Ga4NP2Sb [P3m1, No. 156] by r2SCAN => density of states N(E) averaged over approximately EF ± 0.2 eV 0.107 states/eV per atom
TaNb2MoW12 [Fmmm, No. 69], at 16 GPa by r2SCAN => atomic volume 15.4 Å3/atom
K2Li2MoO4 [C2/m, No. 12] by CHGNet 0.3.0 (machine-learned potential) => incompressibility 46 GPa
orthorhombic silicon(IV) sulfide [Ibam, No. 72], +1% uniaxial strain along [001] by HSE06+D3 (remark: doubtful: two programs disagree under rev-vdW-DF2) => b 10.14 Å; vs experiment: SiS2 (Ibam): b = 9.545 Å (structure determination, on the paper's own axes)
PbGe2SeTe2 [Immm, No. 71] by r2SCAN => theoretical lowest direct band-gap energy E_dir 0.593 eV
C16H24Br4CuN2 [C2, No. 5] by r2SCAN (remark: doubtful: it includes the strain energy of another functional's geometry) => enthalpy of formation -0.24 eV atom⁻¹
CsYHgSe3 [Cmcm], +0.75% uniaxial strain along [010] by vdW-DF-C09 => effective mass of electrons 0.22 m_0
In2AlGa5P6Bi2 [Pm] by r2SCAN => density ρ 5.155 g/cm^3, avg. NN distance rNN 2.436 Å, unit-cell edge length a 7.076 Å, b 4.090 Å, c lattice constant 13.66 Å, β (conventional cell) 99.99 °
Ti2FeIrCo2Al2 [P-4m2] by r2SCAN (remark: doubtful) => net magnetic moment μ 0.12 μB per atom
AuH4WNTe4 [I-4, No. 82] by rev-vdW-DF2 => theoretical lowest direct band-gap energy E_dir 0.776 eV
BaV4O6 [P4/mmm, No. 123], on the lattice of BaNb4O6 by r2SCAN (remark: doubtful) => avg. NN distance rNN 2.080 Å, average V-site bond length (first coordination sphere) 2.059 Å
CoZn2Ge [P63/mmc] by vdW-DF-C09 => density of states N(E) averaged over approximately EF ± 0.2 eV 0.267 states/eV per atom
Nb5Pt [C2/m, No. 12] by r2SCAN => enthalpy of formation -0.28 eV atom⁻¹
TiMo3S6Te2 [P3m1] by rev-vdW-DF2 => atomic volume 19.7 Å3/atom
TaNO2F6 [C2/m, No. 12], at 1 GPa by HSE06+D3 => b 6.089 Å, c lattice constant 5.041 Å, density ρ 4.141 g/cm^3, avg. NN distance rNN 1.669 Å, average nearest-neighbor distance at the 6-coordinate Ta site 1.904 Å
Cu2ZnPbSe4 [I-42m, No. 121] by vdW-DF-cx => enthalpy of formation -0.22 eV atom⁻¹
Cs2NaSbClF5 [I4mm, No. 107] by PBEsol (remark: doubtful) => hole eff. mass (directional harmonic avg.) 3.847 m_0
Mg2TiVIr2Zn2 [P-4m2, No. 115] by SevenNet-0 (machine-learned potential) => atomic volume 15.2 Å3/atom
NpBi [Fm-3m] by PBEsol (remark: doubtful: the cell is unstable against strain in DFT) => elastic stiffness coefficient c11 168.3 GPa, elastic stiffness coefficient c12 8.28 GPa, elastic stiffness coefficient c44 -11.46 GPa
Cs2Lu2Bi2S [I4/mmm] by PET-OMat-S (machine-learned potential) => lowest zone-centre optic mode frequency (negative when imaginary) 41.20 1/cm
SrPdFeAs2 [F222, No. 22] by r2SCAN => net magnetic moment μ 0.00 μB per atom
M-gadolinium orthoniobate, +2% uniaxial strain along [010], other dimensions held by PBEsol => avg. NN distance rNN 1.958 Å, shortest bond length from Gd to its first coordination sphere 2.326 Å, maximum distance from Gd to its first-shell neighbors 2.461 Å
IrCr2SbO8 [Cmmm, No. 65], +0.75% uniaxial strain along [001] by HSE06 (remark: doubtful) => net magnetic moment μ 0.33 μB per atom
Fe3RhSi4 [R3, No. 146] by PBEsol+DMFT => largest screened d-shell local moment in the paramagnetic phase 0.461 μB, maximum equal-time d-shell moment 1.664 μB, quasiparticle mass enhancement 1.650
ordered Zn0.75Hg0.25S0.75Se0.25 [Amm2, No. 38] by HSE12s => effective mass of electrons 0.17 m_0
CaSbTe3 [R-3] by TASK => effective mass of electrons 0.59 m_0
C5H12N2S [P21/c, No. 14], at 0.5 GPa by rVV10 (remark: without LO-TO splitting) => maximum zone-center phonon frequency (no LO-TO splitting) 3238 1/cm
orthorhombic-I zirconium(IV) oxide, +4.5% shear strain between [010] and [001] by HSE06 => theoretical band gap 5.38 eV; vs experiment: unstrained ZrO2 (phase not stated): band gap = 5.8 eV
Mo4VN4 [I4/m, No. 87] by r2SCAN => enthalpy of formation -0.48 eV atom⁻¹
Co4Pt5Cu [P4/mmm, No. 123] by r2SCAN => atomic volume 13.4 Å3/atom
cristobalite-type PNO [I212121, No. 24] by r2SCAN => incompressibility 58 GPa; vs experiment: PNO (cristobalite-type, I-42d): bulk modulus = 83 GPa (298 K, nonhydrostatic compression, Birch-Murnaghan fit spanning a subtle transition at 12-20 GPa, synchrotron X-ray diffraction)
HfWTi2Si4 [Pmm2, No. 25] by HSE06 (remark: without LO-TO splitting) => maximum zone-center phonon frequency (no LO-TO splitting) 439 1/cm